Simulation summary

When Rb3AgAu2C6N6 in P-1 is calculated with PBE, the formation energy from the elements is -0.13 eV/atom.
We ran PBEsol on tetragonal CaLaAlO₄ in I4mm, tetragonal and found that its formation energy from the elements is -3.29 eV/atom.
We ran WC on rhombohedral BiSbScFeO₆ in R3, rhombohedral (remark: doubtful: it includes the strain energy of another functional's geometry) and found that its formation energy from the elements is -1.82 eV/atom.
When a freestanding sheet of monoclinic ordered HfS₁.₂₅Se₀.₇₅ in Cm, monoclinic (layer count 1) is calculated with vdW-DF-cx (remark: doubtful: it includes the strain energy of another functional's geometry), the formation energy from the elements is -1.56 eV/atom.
When monoclinic MgSn₂GeO₄ in Pm, monoclinic is calculated with r2SCAN+rVV10, the formation energy from the elements is -1.62 eV/atom.
When a freestanding sheet of monoclinic ZrTiSe₃Te in Pm, monoclinic (layer count 1) is calculated with PBE+D3(BJ), the formation energy from the elements is -0.98 eV/atom.
When monoclinic Sr₂HfZrS₄O₂ in C2/m, monoclinic is calculated with MACE-MPA-0 (machine-learned potential), the formation energy from the elements is -2.29 eV/atom.
We ran PBE on wulfenite (PbMoO4) in I41/a and found that its formation energy from the elements is -1.84 eV/atom. When PbMoO4 (I41/a) is measured, the formation enthalpy is -1.817 eV/atom (wulfenite, 298.15 K).
We ran rev-vdW-DF2 on a freestanding sheet of monoclinic HfZrSe₂Te₂ in P2/m, monoclinic (layer count 1) (remark: doubtful: it includes the strain energy of another functional's geometry) and found that its formation energy from the elements is -1.05 eV/atom.
We ran r2SCAN+D3(BJ) on monoclinic MoSeTe in P2₁/m, monoclinic (remark: doubtful: it includes the strain energy of another functional's geometry) and found that its formation energy from the elements is -0.50 eV/atom.
When tetragonal dihafnium silicide in I4/mcm, tetragonal is calculated with r2SCAN (remark: doubtful: it includes the strain energy of another functional's geometry), the formation energy from the elements is -0.77 eV/atom. Experimentally, it has a formation enthalpy of -190 kJ/mol (298 K).
We ran PBE+D3(BJ) on monoclinic In₄Ga₂Se₅S in Cm, monoclinic and found that its formation energy from the elements is -0.52 eV/atom.
We ran PET-OMat-S (machine-learned potential) on spinel cadmium chromium sulfide and found that its formation energy from the elements is -0.71 eV/atom.
We ran LDA on trigonal W₂Ta₂S₃Te₃Se₂ in P3m1, trigonal (remark: doubtful: it includes the strain energy of another functional's geometry) and found that its formation energy from the elements is -0.57 eV/atom.
We ran rev-vdW-DF2 on B20 RuGe in P2₁3, cubic and found that its formation energy from the elements is -0.16 eV/atom.
We ran LDA on cubic ordered InSb₀.₇₅As₀.₂₅ in P4̄3m, cubic (remark: doubtful: it includes the strain energy of another functional's geometry) and found that its formation energy from the elements is -0.09 eV/atom.
We ran LDA on KSbF6 in P42/mcm and found that its formation energy from the elements is -2.67 eV/atom.
We ran r2SCAN on tetragonal BaSr₂PbO in P4/mmm, tetragonal and found that its formation energy from the elements is -1.60 eV/atom.
We ran PBEsol on orthorhombic Cs₂Pd₃S₄ in Fmmm, orthorhombic and found that its formation energy from the elements is -0.81 eV/atom.
We ran MACE-MPA-0 (machine-learned potential) on monoclinic Nb₃As₃IBr₂ in Cm, monoclinic and found that its formation energy from the elements is -0.37 eV/atom.
When ZrNbC2 in R-3m is calculated with PBE, the formation energy from the elements is -0.81 eV/atom.
When orthorhombic nickel monosilicide in Pnma, orthorhombic is calculated with PBE, the formation energy from the elements is -0.47 eV/atom. As measured, it has a formation enthalpy of -85.9 kJ/mol.
When 6R-tantalum diselenide in R3m, rhombohedral is calculated with PBE+D3(BJ), the formation energy from the elements is -0.81 eV/atom.
We ran LDA on hexagonal Ag₄CuAl₅ in P6̄m2, hexagonal (remark: doubtful: it includes the strain energy of another functional's geometry) and found that its formation energy from the elements is -0.09 eV/atom.
We ran PBEsol on Cs3LaLu2S6 in C2/m and found that its formation energy from the elements is -1.87 eV/atom.
We ran PET-MAD-S 1.6 (machine-learned potential) on rhombohedral Al₈P₄Sb₃As in R3m, rhombohedral and found that its formation energy from the elements is -0.46 eV/atom.
We ran PBE on orthorhombic CoNiB₂ in Amm2, orthorhombic (remark: doubtful: it includes the strain energy of another functional's geometry) and found that its formation energy from the elements is -0.30 eV/atom.
When tetragonal Ti₂TaCo₉ in P4/mmm, tetragonal is calculated with PBE, the formation energy from the elements is -0.25 eV/atom.
When monoclinic In₄HfGeSi₂O₁₄ in Cm, monoclinic is calculated with r2SCAN, the formation energy from the elements is -2.42 eV/atom.
We ran SevenNet-0 (machine-learned potential) on hexagonal Ag₃Cd in P6₃/mmc, hexagonal and found that its formation energy from the elements is -0.06 eV/atom.
We ran revTPSS on monoclinic tungsten dioxide in P2₁/c, monoclinic (remark: doubtful: it includes the strain energy of another functional's geometry) and found that its formation energy from the elements is -1.54 eV/atom. Measurements on WO2 (P21/c) find a formation enthalpy of -589.9 kJ/mol.
When orthorhombic HfZr₂N₃ in Immm, orthorhombic is calculated with r2SCAN, the formation energy from the elements is -2.00 eV/atom.